DFT-PBEsol run on rutile SnO2 (space group #136), +1.6% biaxial strain in the (001) plane (remark: without LO-TO splitting) finished: highest Γ-point phonon frequency = 706 cm^-1; vs observed: unstrained SnO2 (rutile, P42/mnm): highest zone-centre phonon = 777 cm⁻¹ (single crystal, B2g mode)
SevenNet-0 (machine-learned potential) run on Zr2HfSr3O9 (space group #65) (remark: without LO-TO splitting) finished: highest Γ-point phonon frequency = 796 cm^-1
PET-OMat-S (machine-learned potential) run on Mo3V3Ti2 (space group #25) (remark: without LO-TO splitting) finished: highest Γ-point phonon frequency = 278 cm^-1
DFT (r2SCAN) run on Al2CaSi2 (space group #164), +3% biaxial strain in the (0001) plane (remark: without LO-TO splitting) finished: highest Γ-point phonon frequency = 350 cm^-1
PET-OMat-S (machine-learned potential) run on ScTa2V (space group Pmm2) (remark: without LO-TO splitting) finished: highest Γ-point phonon frequency = 239 cm^-1
MACE-MPA-0 (machine-learned potential) run on RuCoGeSi (space group #31) (remark: without LO-TO splitting) finished: highest Γ-point phonon frequency = 405 cm^-1
MACE-MPA-0 (machine-learned potential) run on Ta2MoSi6 (space group C222) (remark: without LO-TO splitting) finished: highest Γ-point phonon frequency = 402 cm^-1
DFT-PBE run on SrZrO3 (space group Pm-3m), on the lattice of SrTiO3 (remark: without LO-TO splitting) finished: highest Γ-point phonon frequency = 760 cm^-1
PET-OMat-S+D3(BJ) (machine-learned potential) run on wurtzite CuCl (remark: without LO-TO splitting) finished: highest Γ-point phonon frequency = 277 cm^-1; vs observed: CuCl (F-43m): highest zone-centre phonon = 166 cm⁻¹ (4.2 K, inelastic neutron scattering)
DFT-PBEsol run on wurtzite AlAs, -2.4% uniaxial strain along [11-20] (remark: without LO-TO splitting) finished: highest Γ-point phonon frequency = 363 cm^-1; vs observed: unstrained AlAs (zinc blende, F-43m): highest zone-centre phonon = 363 cm⁻¹ (Raman)
DFT-PBE run on anatase TiO2 (space group #141), +2.4% biaxial strain in the (001) plane, other dimensions held (remark: without LO-TO splitting) finished: highest Γ-point phonon frequency = 544 cm^-1; vs observed: unstrained TiO2 (anatase, I41/amd): highest zone-centre phonon = 639 cm⁻¹ (powder, Raman)
RPBE run on cuprite-type Ag2O (remark: without LO-TO splitting) finished: highest Γ-point phonon frequency = 490 cm^-1; vs observed: highest zone-centre phonon = 540 cm⁻¹ (powder, 300 K, far-infrared absorption)
DFT-PBE run on Si3Sn (space group P-4m2), +1.6% biaxial strain in the (001) plane (remark: without LO-TO splitting) finished: highest Γ-point phonon frequency = 429 cm^-1
CHGNet 0.3.0 (machine-learned potential) run on Mo6O (space group #162) (remark: without LO-TO splitting) finished: highest Γ-point phonon frequency = 441 cm^-1
revPBE run on Cu2TeSe (space group #187), -3% biaxial strain in the (0001) plane (remark: without LO-TO splitting) finished: highest Γ-point phonon frequency = 155 cm^-1
SevenNet-l3i5+D3(BJ) (machine-learned potential) run on CuSbF2Br2 (space group #31) (remark: without LO-TO splitting) finished: highest Γ-point phonon frequency = 435 cm^-1
MACE-MPA-0 (machine-learned potential) run on In2S3 (space group #167), +2.4% biaxial strain in the (0001) plane, other dimensions held (remark: without LO-TO splitting) finished: highest Γ-point phonon frequency = 281 cm^-1; vs observed: unstrained In2S3 (beta, I41/amd): highest zone-centre phonon = 368 cm⁻¹ (300 K, Raman)
PET-OMat-S (machine-learned potential) run on Nb2Ta3C5 (space group #12) (remark: without LO-TO splitting) finished: highest Γ-point phonon frequency = 631 cm^-1
DFT (LDA) run on Ga4P3As (space group #115) (remark: without LO-TO splitting) finished: highest Γ-point phonon frequency = 379 cm^-1
PET-OMat-S (machine-learned potential) run on CsPtGe3 (space group I4mm) (remark: without LO-TO splitting) finished: highest Γ-point phonon frequency = 175 cm^-1
DFT-PBE run on Ga3AlN4 (space group #6) (remark: without LO-TO splitting) finished: highest Γ-point phonon frequency = 680 cm^-1
DFT-PBEsol run on AuNiSi4 (space group #123) (remark: without LO-TO splitting) finished: highest Γ-point phonon frequency = 350 cm^-1
PET-OMAD-S+D3(BJ) (machine-learned potential) run on scheelite-type MoCaO4 (remark: without LO-TO splitting) finished: highest Γ-point phonon frequency = 871 cm^-1; vs observed: highest zone-centre phonon = 877 cm⁻¹ (Raman spectroscopy)
PBE+D3(BJ) run on TiPtS4 (space group P2/m), at 4.5 GPa (remark: without LO-TO splitting) finished: highest Γ-point phonon frequency = 365 cm^-1